When LiGaSnSe<sub>4</sub> (space group Ama2) is calculated with hybrid DFT (HSE06), the volume is 26.6 Å³ per atom. We ran HISS+SOC on BaCaTaNbO<sub>6</sub> (space group F-43m) (+1% axial strain in the [001] direction) and found that its volume is 13.1 Å³ per atom. When Gd<sub>3</sub>Pb<sub>7</sub> (space group Cmmm) is calculated with hybrid DFT (HSE06), the volume is 28.8 Å³ per atom. When Hg<sub>2</sub>ZnTe<sub>3</sub> (space group I4/mmm) is calculated with MACE-MPA-0 (machine-learned potential), the volume is 28.0 Å³ per atom. We ran PET-MAD-S 1.6 (machine-learned potential) on InGeTe<sub>2</sub> (space group R-3m) and found that its volume is 28.4 Å³ per atom. When Bi<sub>2</sub>Sb<sub>4</sub>SeTe<sub>8</sub> (space group Cm) (ε<sub>biax</sub> = +3.6% in the (001) plane) is calculated with MACE-MPA-0+D3(BJ) (machine-learned potential), the volume is 32.4 Å³ per atom. When CaMn<sub>2</sub>O<sub>3</sub> (space group Cmmm) is calculated with DFT-PBEsol, the volume is 11.6 Å³ per atom. When Zr2Ta2C3 (space group C2/m) is calculated with DFT-PBEsol, the volume is 13.4 Å³ per atom. When V<sub>5</sub>Ru (space group P4/mmm) is calculated with DFT (r2SCAN), the volume is 13.2 Å³ per atom. When RuPd<sub>3</sub>Ir<sub>2</sub>Si<sub>3</sub> (space group Amm2) is calculated with DFT (r2SCAN), the volume is 14.1 Å³ per atom. We ran MACE-MPA-0 (machine-learned potential) on AsOF (space group P4<sub>1</sub>2<sub>1</sub>2) and found that its volume is 15.6 Å³ per atom. When V<sub>2</sub>PdAuS<sub>4</sub> (space group P312) is calculated with DFT (r2SCAN), the volume is 16.3 Å³ per atom. When Nb<sub>3</sub>Ti<sub>4</sub>Ge<sub>4</sub> (space group Immm) is calculated with DFT-PBEsol, the volume is 16.4 Å³ per atom. When Ru<sub>2</sub>CoNi<sub>2</sub>Al<sub>3</sub> (space group R3m) (+3% axial strain in the [1-100] direction) is calculated with DFT-PBEsol, the volume is 12.3 Å³ per atom. When Mg<sub>2</sub>Cu<sub>3</sub>SbO<sub>6</sub> (space group R-3c) is calculated with MACE-MPA-0+D3(BJ) (machine-learned potential), the volume is 12.0 Å³ per atom. When Nb<sub>2</sub>WVO<sub>8</sub> (space group Cmmm) is calculated with SevenNet-0 (machine-learned potential) (remark: not the ground state), the volume is 12.1 Å³ per atom. When Sc<sub>3</sub>AlO (space group Pm-3m) (ε<sub>biax</sub> = +1.5% in the (111) plane) is calculated with MACE-MPA-0 (machine-learned potential), the volume is 17.4 Å³ per atom. We ran SevenNet-l3i5 (machine-learned potential) on bcc antimony (at 4 GPa) and found that its volume is 25.7 Å³ per atom. Experiment gives Sb (R-3m) at ambient pressure a volume of 29.99 Å³/atom (78 K, diffraction). When La<sub>5</sub>Cd<sub>2</sub>Sn (space group I4/mcm) (ε<sub>biax</sub> = -2.4% in the (001) plane) is calculated with HSE12s, the volume is 32.7 Å³ per atom. When GeAsSe (space group Pnna) (ε<sub>biax</sub> = +0.75% in the (001) plane) is calculated with r2SCAN+D3(BJ), the volume is 25.8 Å³ per atom. Experiment gives unstrained GeAsSe (Pnna) a volume of 24.94 Å³/atom (diffraction). We ran DFT-PBEsol on Pu<sub>2</sub>Co (space group P-62m) (ε<sub>biax</sub> = +1.2% in the (0001) plane) and found that its volume is 19.3 Å³ per atom. We ran WC on BaPdZn<sub>3</sub> (space group Pm-3m) and found that its volume is 22.9 Å³ per atom. When CaMn<sub>2</sub>Sn<sub>2</sub> (space group I4/mmm) is calculated with PET-OMat-S (machine-learned potential) (remark: not the ground state; doubtful: it relaxed to a cell whose proportions differ from the given one's by over 8%), the volume is 23.3 Å³ per atom. When CrSeO<sub>6</sub> (space group P4/mmm) is calculated with CHGNet 0.3.0 (machine-learned potential), the volume is 12.3 Å³ per atom.